Computed values

Task: estimate the AM05+SOC result for Ta (Im-3m).
Answer: density of states N(E) averaged over approximately E_F ± 0.2 eV 1.364 states/eV per atom and mean carrier speed at the Fermi energy 5.911 10⁵ m/s

Task: estimate the HSE06 result for YNi₃Cu₂ (P6/mmm, hexagonal) (under biaxial strain of -0.75% in the (0001) plane).
Answer: density of states N(E) averaged over approximately E_F ± 0.2 eV 0.412 states/eV per atom, strain energy E_s 1.319 meV per atom and avg. in-plane stress (+ = tension) -1.983 GPa

Q: What does PET-OMAD-S (machine-learned potential) give for ZnInGaTe₄ (I-4, tetragonal)?
A: The ΔH_f is -0.33 eV/atom.

Task: estimate the r²SCAN result for Mg2Zn2Se3Te (Cm).
Answer: min. optical phonon freq. at Γ (imag. as negative) 52.17 cm-1

Task: estimate the GGA-PBEsol result for CrMn₂Ga (Fm-3m, cubic) (remark: doubtful).
Answer: min. optical phonon freq. at Γ (imag. as negative) 135.4 cm-1

Q: What does r²SCAN give for CsNa₂I₃ (P-3m1, trigonal)?
A: The min. optical phonon freq. at Γ (imag. as negative) is 37.96 cm-1.

Task: estimate the GGA-PBEsol result for Sb₂Se₃ (P2₁/m, monoclinic).
Answer: average volume per atom 28.4 Å^3/atom
Experiment gives Sb2Se3 (Pnma) a volume of 27.09 Å³/atom (diffraction).

Q: What does MS2 give for InAl4Sb4As (R3m)?
A: The average volume per atom is 29.0 Å^3/atom.

Task: estimate the rev-vdW-DF2 result for antiperovskite Ca₃SnO (Pm-3m, cubic) ([111] axis strained by -4.5%, remaining dimensions unchanged).
Answer: calculated bandgap 0.00 eV

Task: estimate the rev-vdW-DF2 result for SnGeSTe (Pm, monoclinic) (remark: without LO-TO splitting).
Answer: ω_max(Γ) 208 cm-1

Task: estimate the HISS result for Au₂CrO₂ (P-3m1, trigonal) (under biaxial strain of +0.5% in the (0001) plane) (remark: doubtful: the k-mesh, or the interpolation on it, may be too coarse).
Answer: net magnetic moment μ 0.60 μ_B/atom

Q: What does r²SCAN give for Ag2CdGeTe3Se (Cm)?
A: The average volume per atom is 30.7 Å^3/atom.

Q: What does r2SCAN+rVV10 give for Ru₂Rh₄In₅Ga (I4mm, tetragonal) (+3% strain applied along the [110] axis)?
A: The average volume per atom is 15.9 Å^3/atom.

Task: estimate the r2SCAN+D3(BJ)-ATM result for Ba₃SrTa₂S₉ (P-3m1, trigonal) (remark: doubtful).
Answer: ⟨ε_∞⟩ 7.027 and polarization-averaged long-wavelength refractive index 2.651

Q: What does r²SCAN give for V₄MoAl (P4/mmm, tetragonal)?
A: The a is 3.075 Å, the cell length c is 8.816 Å, the D_calc is 6.507 g/cc, the avg. NN distance r_NN is 2.587 Å and the mean bond length at the Mo site for 14-fold coordination is 2.810 Å.

Task: estimate the HSE06 result for HfTi₂Au₂NiAl₃ (Amm2, orthorhombic).
Answer: calculated bandgap 0.00 eV

Q: What does SCAN+rVV10 give for NiCu₃ (Pm-3m, cubic) (same cell size and shape as PtCu₃)?
A: The density of states N(E) averaged over approximately E_F ± 0.2 eV is 0.649 states/eV per atom, the mean carrier speed at the Fermi energy is 4.054 10⁵ m/s and the largest single-site spin moment (m_max) is 0.000 Bohr magnetons.

Q: What does r²SCAN give for In3Ga3Sb2P4 (Cm)?
A: The calculated bandgap is 0.39 eV.

Task: estimate the sX-LDA result for GeSi2 (I41/amd) (+1% uniaxial strain along [100]).
Answer: calculated bandgap 0.65 eV

Q: What does r²SCAN give for FePt2Sb (I4/mmm) (on the lattice of FeRh2Sb)?
A: The min. optical phonon freq. at Γ (imag. as negative) is 66.99 cm-1.

Q: What does HSE06 give for Sc₄PAsBi₂ (P2/m, monoclinic)?
A: The Debye characteristic temperature from elastic data is 315.9 K.

Q: What does HSEsol give for Al₄S₄TeSe (Cm, monoclinic) (under biaxial strain of -1.5% in the (100) plane)?
A: The calculated lowest direct band-gap energy E_dir is 1.845 eV.

Task: estimate the PET-OMAD-S (machine-learned potential) result for Al3P2As (P3m1).
Answer: incompressibility 78 GPa

Task: estimate the GGA-PBEsol result for LaSc₂InN (P4/mmm, tetragonal) (remark: doubtful: the cell and its end members may not have kept one structure).
Answer: excess enthalpy over a mechanical mixture of Pm-3m Sc₃InN and Pm-3m La₃InN 153.9 meV per atom

Task: estimate the r2SCAN+D3(BJ)-ATM result for KBa₂TaO₅ (Immm, orthorhombic).
Answer: calculated lowest direct band-gap energy E_dir 3.804 eV

Q: What does GGA-PBEsol give for Ba₂NiCu (R3m, rhombohedral)?
A: The (ρλ)_avg over directions is 15.20 10⁻¹⁶ Ω m², the ab-plane ρ × λ is 13.82 10⁻¹⁶ Ω m², the ρλ product along [001] is 18.98 10⁻¹⁶ Ω m², the isotropic Poisson ratio (VRH) is 0.327, the aggregate compressional wave velocity V_P is 2.349 km s⁻¹ and the v_t (polycrystal) is 1.190 km s⁻¹.

Q: What does r²SCAN give for CPb₃ (P3m1, trigonal)?
A: The density of states N(E) averaged over approximately E_F ± 0.4 eV is 0.378 states/eV per atom.

Task: estimate the GGA-PBEsol result for BaSb₂O₆ (P4/mmm, tetragonal) (+2% (001) biaxial strain, out-of-plane dimension fixed) (remark: without LO-TO splitting).
Answer: ω_max(Γ) 813 cm-1

Task: estimate the GGA-PBEsol result for SrMgO₂ (P3₁21, trigonal).
Answer: harmonic mean of the directional hole effective masses 3.228 mₑ, Voigt–Reuss–Hill shear modulus 38.94 GPa, VRH Young's modulus 102.4 GPa, stiffness matrix element C11 154.0 GPa and stiffness matrix element C12 78.89 GPa

Task: estimate the MS0 result for Ti₂Ga₃B (Imm2, orthorhombic) (remark: doubtful: it includes the strain energy of another functional's geometry).
Answer: ΔH_f -0.21 eV/atom

Task: estimate the vdW-DF3-opt2 result for GaBAl₄N₆ (Cm, monoclinic).
Answer: harmonic mean of the directional hole effective masses 0.642 mₑ

Q: What does GGA-PBEsol give for Ca2LaNbO6 (R3)?
A: The ΔH_f is -3.12 eV/atom.